Computed values

BaSe3 in P-421m
functional: PBEsol
calculated direct band gap: 1.019 eV
expt.: smallest direct gap 1.7 eV (powder, optical absorption edge)

Ti2HfBa3O9 in Amm2
functional: HSE06
calculated direct band gap: 4.445 eV

NiPdCo5 in Cm, biaxially strained by +1% in the (001) plane
functional: EAM (force field)
strain energy per atom: 1.092 meV atom⁻¹
average in-plane stress (σxx + σyy)/2 (tensile > 0): 1.465 GPa

AuPd in P4/nmm
functional: EAM (force field)
average volume per atom: 15.9 Å³/atom

MgTiO3 in I4/mcm
functional: PBE
calculated density: 3.748 g cm⁻³
average nearest-neighbour interatomic distance: 1.999 Å
unit cell dimension a: 5.315 Å
unit-cell parameter c: 7.538 Å
average Mg-site bond length (12 nearest neighbors): 2.685 Å
expt.: MgTiO3 (R-3): density 3.91 g/cm³ (single crystal, synthetic crystals, specific gravity)

SrCN2 in R-3m, on the lattice of CaCN2
functional: PBE
CBM effective mass: 0.57 m₀

SnWO5 in I4mm
functional: PBE
calculated bandgap energy: 2.13 eV

Al2Ge4O11 in P-1
functional: LDA
harmonic mean of the directional hole effective masses: 3.034 m₀

ZrRb4Se4 in P-43m
functional: PBEsol
average volume per atom: 36.9 Å³/atom

CuPt-ordered In0.5Ga0.5As, +4.5% (0001) biaxial strain, out-of-plane dimension fixed
functional: PBEsol
remark: without LO-TO splitting
ω_max(Γ): 229 cm^-1

TaZrBa2O6 in P4/mmm
functional: PBE
calculated density: 7.335 g cm⁻³
average nearest-neighbour interatomic distance: 2.240 Å
unit cell dimension a: 4.173 Å
unit-cell parameter c: 8.357 Å
average Zr-site bond length (6 nearest neighbors): 2.108 Å

rock salt SrO
functional: SCAN
average volume per atom: 17.2 Å³/atom
expt.: volume 17.18 Å³/atom (diffraction)